| Compound | Symmetry | Case | experimental value | Theory | Remark | Computed smallest direct gap [eV] |
|---|---|---|---|---|---|---|
| c-boron phosphide | - | (001) plane strained biaxially by -3% | BP (F-43m): smallest direct gap 4.25 eV (film, photo- and electroreflectance) | GW (G₀W₀@PBE) | - | 4.178 |
| NaLiZrMoO₆ | R3, #146 | fixed NaLiTiMoO₆ cell | - | LDA | - | 2.471 |
| alpha-quartz silica | P3₁21, #152 | (0001) plane strained biaxially by -1% | unstrained SiO2 (P42/mnm): optical gap 8.75 eV (single crystal, 290 K, optical absorption threshold) | HSE06 | - | 8.017 |
| bismuth scandate (BiScO₃) | R3c, #161 | pressurized to 3 GPa | - | PBEsol | - | 3.040 |
| Pb₃Cl₅Br | Cmc2₁, #36 | pressurized to 4.5 GPa | - | LDA | - | 2.571 |
| Y₂TaNbO₈ | C2, #5 | - | - | PBE | - | 3.888 |
| KLaHfZrO₆ | F-43m, #216 | - | - | PBEsol | - | 2.762 |
| wurtzite indium phosphide | P6₃mc, #186 | uniaxially strained by +1.5% along [0001] | InP (P63mc): band gap 1.42 eV (nanostructure, 300 K, photoluminescence) | r2SCAN | - | 0.974 |
| gallium arsenide (GaAs) | - | (110) plane strained biaxially by -2% | unstrained GaAs (cubic, F-43m): band gap 1.4 eV (298 K) | HSE06@PBE | - | 1.370 |
| Na₄OI₂ | I4/mmm, #139 | - | - | HSE06@PBE | - | 3.879 |
| Mo₃WS₈ | Imm2, #44 | (010) plane strained biaxially by +1% | - | r²SCAN+D3(BJ) | - | 1.467 |
| diamond (carbon) | - | uniaxially strained by +3% along [001] | unstrained C (diamond, Fd-3m): smallest direct gap 7.2 eV (298 K) | non-SCC DFTB (tight binding) | - | 7.157 |
| ScGe2SbS5 | P3m1 | - | - | r²SCAN+rVV10 | - | 0.903 |
| SnO | - | sheet | - | vdW-DF-cx | - | 2.836 |
| SiGe | P-3m1, #164 | - | - | PBEsol | doubtful: the gap is so narrow that the bands may be crossed or inverted | 0.059 |
| Hf2PtS5Se | - | sheet, -1% uniaxial strain in its plane, at right angles to a shortest lattice vector | - | HSE06@PBE | doubtful: the result may have an error that comes from the set-up or the analysis | 2.121 |
| SnHf3O8 | P3m1 | -1% biaxial strain in the (10-10) plane | - | HSE06@PBE | - | 5.561 |
| In₄P₃As | Cm, #8 | - | - | PBEsol | - | 0.277 |
| Y₂InGaO₆ | P-6m2, #187 | shear strain of +2.4% between the [11-20] and [0001] directions | - | LDA | - | 2.343 |
| Sr₂SnTiO₆ | Fm-3m, #225 | - | - | HSE06 | - | 4.889 |
| zinc oxide (ZnO) | - | uniaxially strained by -2% along [11-20] | unstrained ZnO (adamantine, P63mc): band gap 3.3 eV (300 K) | HSE06@PBE | - | 2.407 |
| Mg₂Cd₂ZnHgTe₆ | C2, #5 | (100) plane strained biaxially by +1% | - | LDA | - | 0.833 |
| Hf₃TiO₈ | I-42m, #121 | pressurized to 8 GPa | - | PBE | - | 3.573 |
| niobium nitride (NbN) | I4₁md, #109 | (100) plane strained biaxially by +2% | - | HSE06@PBE | - | 1.202 |